Comparing methods with experiment: volume

### Eu3Sb5O12 (I-43m)
| source | value | notes |
|---|---|---|
| DFT-r2SCAN | 16.22 Å³/atom | calculated |
| DFT-PBEsol | 15.9 Å³/atom | calculated |
| MACE-MPA-0 (machine-learned potential) | 16.61 Å³/atom | calculated |
| measured | 16.80 Å³/atom | diffraction |

### BaLa2ZnO5 (I4/mcm)
| source | value | notes |
|---|---|---|
| DFT-PBE | 15.65 Å³/atom | calculated |
| PBE0 | 15.29 Å³/atom | calculated |
| DFT-HSE06 | 15.29 Å³/atom | calculated |
| measured | 15.37 Å³/atom | diffraction |
| measured | 15.38 Å³/atom | diffraction |

### umangite (Cu3Se2)
| source | value | notes |
|---|---|---|
| DFT-PBEsol | 16.86 Å³/atom | calculated |
| DFT-PBE | 17.86 Å³/atom | calculated |
| DFT-r2SCAN | 17.34 Å³/atom | calculated |
| measured | 17.54 Å³/atom | diffraction |
| measured | 17.56 Å³/atom | diffraction |

### reidite (ZrSiO4)
| source | value | notes |
|---|---|---|
| DFT-r2SCAN | 9.86 Å³/atom | calculated |
| DFT-HSE06 | 9.77 Å³/atom | calculated |
| DFT-PBE | 10.07 Å³/atom | calculated |
| measured | 10.09 Å³/atom | diffraction |
| measured | 9.81 Å³/atom | diffraction |

### orthorhombic YbFeO3
| source | value | notes |
|---|---|---|
| MACE-MPA-0 (machine-learned potential) | 10.94 Å³/atom | calculated |
| DFT-PBEsol | 10.24 Å³/atom | calculated |
| measured | 11.01 Å³/atom | diffraction |

### CsB3O3F2(OH)2 (P21/c)
| source | value | notes |
|---|---|---|
| DFT-r2SCAN | 13 Å³/atom | calculated |
| measured | 13.08 Å³/atom | 300 K, diffraction |

### RbNa2BO3 (Pmmn)
| source | value | notes |
|---|---|---|
| DFT-r2SCAN | 13.61 Å³/atom | calculated |
| MACE-MPA-0 (machine-learned potential) | 14.28 Å³/atom | calculated |
| DFT-PBE | 14.3 Å³/atom | calculated |
| measured | 13.81 Å³/atom | diffraction |

### Tl3AgI5 (P-62c)
| source | value | notes |
|---|---|---|
| r2SCAN+rVV10 | 34.66 Å³/atom | calculated |
| measured | 35.44 Å³/atom | diffraction |